crystal	space group	case	experiment	method	remark	result
HfWO5	Amm2	-	-	PBE	doubtful	density of states within about 0.2 eV of the Fermi energy 0.090 states/eV per atom
MgSiN2	P3m1	-	MgSiN2 (Pna21): bulk modulus = 184 GPa (powder)	PBE	-	bulk modulus B 150 GPa
InAlPAs	Pmm2	-	-	PBE	-	volume 25.2 Å^3/atom
CdCr2S4 thiospinel	-	magnetic moments reversed on every other (001) plane	CdCr2S4 (spinel, Fd-3m): optical gap = 1.6 eV (298 K)	vdW-DF-cx	-	computed band-gap energy 0.92 eV
In4AlGaSe3S3	Cm	at 1.5 GPa	-	r2SCAN	-	conduction-band effective mass 0.32 m_e
Ga3AlAs2Sb2	Cm	-	-	SevenNet-0 (machine-learned potential)	-	lowest zone-center optical phonon frequency (negative if imaginary) 53.74 cm^-1
Mg3ZnO4	R-3m	-	-	PBEsol	-	computed Eg (direct) 3.295 eV
GeCSi6	Pm	-	-	PBE	-	computed band-gap energy 0.00 eV
InGa4P2Sb3	R3m	-0.75% biaxial strain in the (0001) plane	-	PBEsol	-	a-axis length 4.166 angstrom; lattice parameter c 51.62 angstrom; density ρ 5.272 g/cm³; avg. NN distance rNN 2.482 angstrom; shortest bond length from In to its first coordination sphere 2.550 angstrom; first-shell In bond distance (max.) 2.818 angstrom
SbNbTe4	-	freestanding sheet, uniaxial strain εyy = +2%, y in-plane and ⊥ shortest lattice vector	-	PET-OMat-S (machine-learned potential)	-	E_strained − E_unstrained 1.066 meV/atom; σ2D (uniaxial, tensile positive) 0.419 N/m
Ga2CS	P3m1	+3% biaxial strain in the (0001) plane	-	PBE	without LO-TO splitting	highest optical phonon frequency at Γ 615 cm^-1
KTlTe	Pnma	-	-	PBEsol	-	density ρ 5.728 g/cm³; avg. NN distance rNN 3.261 angstrom; a-axis length 7.383 angstrom; length of lattice vector b 5.428 angstrom; lattice parameter c 10.74 angstrom; average distance from the K site to its 4 nearest neighbors 3.454 angstrom